{"compound": "VDyO4", "space_group": "I41/amd, No. 141", "observed": "band gap 3.65 eV (powder, diffuse reflectance)", "method": "G₀W₀@r2SCAN", "remark": "4f levels left out", "lowest direct r2SCAN+G0W0 bandgap [eV]": 5.20, "lowest direct bandgap relative to the fundamental bandgap (one-shot GW from r2SCAN) [eV]": 0.00}